Compound & Space group & System & Functional & Result & experimental value \\
\hline
MgMn$_{6}$P$_{4}$ & Amm2 & - & DFT (PBE) & lattice constant a 3.316 Å; lattice constant b 6.848 Å; lattice constant c 11.91 Å & - \\
MgNd & P4/mmm & (001) in-plane biaxial strain of -2% & DFT (PBEsol) & lattice constant a 3.752 Å; lattice constant c 4.094 Å; density 4.856 g/cm³; mean distance to the nearest neighbour 3.351 Å; shortest distance from Mg to its first shell of neighbours 3.351 Å; longest distance from Mg to its first shell of neighbours 3.351 Å & - \\
ZrW$_{4}$Ti$_{3}$Si$_{8}$ & Pm & -0.75% strain applied along the [100] axis & DFT (PBE) & lattice constant a 6.068 Å; lattice constant b 4.019 Å; lattice constant c 9.779 Å; density 8.320 g/cm³; mean distance to the nearest neighbour 2.529 Å; shortest distance from Si to its first shell of neighbours 2.493 Å & - \\
CaCoV$_{2}$O$_{7}$ & P2$_{1}$ & - & PBE+U & lattice constant a 5.302 Å; lattice constant b 10.50 Å; lattice constant c 5.471 Å; β of the conventional cell 95.90 ° & - \\
Na2CoAlO4 & C2/m & - & DFT (PBEsol) & lattice constant a 10.62 Å; lattice constant b 2.878 Å; lattice constant c 4.964 Å; density 4.339 g/cm³; mean distance to the nearest neighbour 2.020 Å; β of the conventional cell 98.81 ° & - \\
CoNi$_{2}$Si$_{6}$ & Immm & (001) in-plane biaxial strain of -0.75% & DFT (PBEsol) & lattice constant a 3.755 Å; lattice constant b 5.292 Å; lattice constant c 11.41 Å; density 5.050 g/cm³; mean distance to the nearest neighbour 2.296 Å; shortest distance from Ni to its first shell of neighbours 2.306 Å & - \\
YCr$_{4}$Mn$_{4}$Fe$_{4}$ & I4/mmm & - & DFT (PBE) & lattice constant a 8.245 Å; lattice constant c 4.742 Å & - \\
MgY$_{2}$NiAg & Cmmm & (100) in-plane biaxial strain of +1.5% & DFT (PBEsol) & lattice constant a 10.55 Å; lattice constant b 11.31 Å; lattice constant c 3.663 Å; density 5.601 g/cm³; mean distance to the nearest neighbour 2.789 Å; shortest distance from Ni to its first shell of neighbours 2.527 Å & - \\
Co$_{4}$HfNbSi$_{4}$ & Cmmm & (010) in-plane biaxial strain of +2.4% & DFT (PBE) & lattice constant a 5.335 Å; lattice constant b 9.527 Å; lattice constant c 5.337 Å; density 7.585 g/cm³; mean distance to the nearest neighbour 2.379 Å; shortest distance from Hf to its first shell of neighbours 2.908 Å & - \\
In$_{4}$C$_{2}$Sn & R3m & - & rev-vdW-DF2 & lattice constant a 3.590 Å; lattice constant c 40.96 Å; density 6.562 g/cm³; mean distance to the nearest neighbour 2.503 Å; shortest distance from Sn to its first shell of neighbours 2.925 Å; longest distance from Sn to its first shell of neighbours 2.925 Å & - \\
SrCaPbTiO$_{6}$ & I$\bar{4}$ & (001) in-plane biaxial strain of -2.25% & DFT (PBEsol) & lattice constant a 5.464 Å; lattice constant c 8.299 Å; density 6.418 g/cm³; mean distance to the nearest neighbour 2.064 Å; shortest distance from Ti to its first shell of neighbours 1.920 Å; longest distance from Ti to its first shell of neighbours 1.979 Å & - \\
Al$_{2}$S$_{3}$ & Cc & (001) in-plane biaxial strain of -1.5% & DFT (PBEsol) & lattice constant a 10.99 Å; lattice constant b 6.310 Å; lattice constant c 6.978 Å; density 2.406 g/cm³; mean distance to the nearest neighbour 2.221 Å; shortest distance from S to its first shell of neighbours 2.177 Å & unstrained Al2S3 (wurtzite, P63mc): density 2.55 g/cm³ \\
BaSr$_{2}$Nb$_{3}$O$_{9}$ & P4/mmm & (110) in-plane biaxial strain of +2.4% & r2SCAN meta-GGA & lattice constant a 4.063 Å; lattice constant c 12.51 Å; density 5.920 g/cm³; mean distance to the nearest neighbour 2.197 Å; shortest distance from Ba to its first shell of neighbours 2.810 Å; longest distance from Ba to its first shell of neighbours 2.961 Å & - \\
Au$_{2}$Pb & Fd$\bar{3}$m & - & r2SCAN meta-GGA & lattice constant a 8.049 Å; density 15.32 g/cm³; mean distance to the nearest neighbour 3.009 Å & a = 7.946 Å (C15 Cu2Mg type) \\
HfZr$_{2}$TiO$_{8}$ & I$\bar{4}$2m & -0.8% strain applied along the [001] axis & DFT (PBE) & lattice constant a 5.071 Å; lattice constant c 10.45 Å; density 6.633 g/cm³; mean distance to the nearest neighbour 1.990 Å; shortest distance from Ti to its first shell of neighbours 1.861 Å; longest distance from Ti to its first shell of neighbours 1.861 Å & - \\
ScTaO4 & P-4m2 & - & DFT-LDA & lattice constant a 3.462 Å; lattice constant c 5.078 Å; density 7.908 g/cm³; mean distance to the nearest neighbour 2.008 Å; shortest distance from Sc to its first shell of neighbours 2.042 Å; longest distance from Sc to its first shell of neighbours 2.042 Å & - \\
WVO$_{4}$ & Cmmm & - & DFT (PBE) & lattice constant a 6.634 Å; lattice constant b 6.846 Å; lattice constant c 2.856 Å; density 7.651 g/cm³; mean distance to the nearest neighbour 1.964 Å & - \\
WMoN$_{2}$ & Imm2 & (001) in-plane biaxial strain of +2.4% & DFT (PBE) & lattice constant a 2.940 Å; lattice constant b 5.888 Å; lattice constant c 4.897 Å; density 12.06 g/cm³; mean distance to the nearest neighbour 2.184 Å; shortest distance from W to its first shell of neighbours 2.207 Å & - \\
Rb$_{3}$MnCu$_{2}$F$_{9}$ & P4/mmm & - & PBE+U & lattice constant a 4.218 Å; lattice constant c 12.50 Å & - \\
TiTa$_{2}$W$_{3}$ & P2/m & (100) in-plane biaxial strain of +2.4% & r2SCAN meta-GGA & lattice constant a 2.734 Å; lattice constant b 4.628 Å; lattice constant c 8.085 Å; density 15.61 g/cm³; mean distance to the nearest neighbour 2.734 Å; shortest distance from W to its first shell of neighbours 2.734 Å & - \\
SrMn$_{2}$As$_{2}$ & P$\bar{3}$m1 & (0001) in-plane biaxial strain of -0.8% & DFT (PBE) & lattice constant a 4.187 Å; lattice constant c 7.315 Å; density 5.193 g/cm³; mean distance to the nearest neighbour 2.579 Å; shortest distance from Sr to its first shell of neighbours 3.151 Å; longest distance from Sr to its first shell of neighbours 3.151 Å & unstrained SrMn2As2 (trigonal CaAl2Si2-type, P-3m1): a = 4.296, c = 7.3 Å (300 K, hexagonal setting, powder XRD Rietveld) \\
HfZrTa2Se8 & P2/m & - & r2SCAN+D3(BJ) & lattice constant a 6.280 Å; lattice constant b 3.605 Å; lattice constant c 12.44 Å; density 7.447 g/cm³; mean distance to the nearest neighbour 2.612 Å; β of the conventional cell 90.19 ° & - \\
TaCuAl$_{2}$ & I4/mmm & - & DFT (PBE) & lattice constant a 3.814 Å; lattice constant c 8.600 Å; density 7.923 g/cm³; mean distance to the nearest neighbour 2.697 Å; shortest distance from Cu to its first shell of neighbours 2.697 Å; longest distance from Cu to its first shell of neighbours 2.874 Å & - \\
Sc3GaN4 & R-3m & - & DFT (PBEsol) & lattice constant a 3.137 Å; lattice constant c 60.51 Å; density 5.035 g/cm³; mean distance to the nearest neighbour 2.199 Å; shortest distance from Sc to its first shell of neighbours 2.210 Å; longest distance from Sc to its first shell of neighbours 2.230 Å & - \\